First-principles data

Compound & Symmetry & System & measured & Functional & Remark & Work function [eV] \\
\hline
tetragonal BaScAs & P4/nmm & (101) facet, 15.9 Å film & - & DFT (r2SCAN) & - & 2.25 \\
cubic ScAuZnIn & F$\bar{4}$3m & (110) facet, 11.7 Å film & - & HISS+SOC & - & 4.33 \\
tetragonal WNi$_{3}$Zn$_{2}$ & P4/mmm & (110) facet, 7.5 Å film & - & vdW-DF-cx & - & 4.78 \\
orthorhombic Fe$_{6}$AlSi$_{5}$ & Immm & (001) facet, 17.5 Å film & - & DFT (r2SCAN) & doubtful: the cells may be in different spin or electronic states, so their differences needn't come from the stated change & 4.87 \\
beta-PbO$_{2}$ & - & (001) facet, 6.8 Å film & - & DFT (PBEsol) & - & 6.50 \\
tetragonal Cu$_{2}$Al & I4$_{1}$/amd & (001) facet, 11.1 Å film & - & DFT (PBEsol) & doubtful & 4.52 \\
trigonal Y$_{2}$C & P$\bar{3}$m1 & (11$\bar{2}$0) facet, 5.3 Å film & Y2C (R-3m): work function 2.9 eV (polycrystal, photoelectron spectroscopy) & DFT (r2SCAN) & - & 2.96 \\
monoclinic HfZr$_{2}$Se$_{2}$Te$_{4}$ & Cm & sheet, 2 layers & - & r2SCAN+D3(BJ) & - & 4.96 \\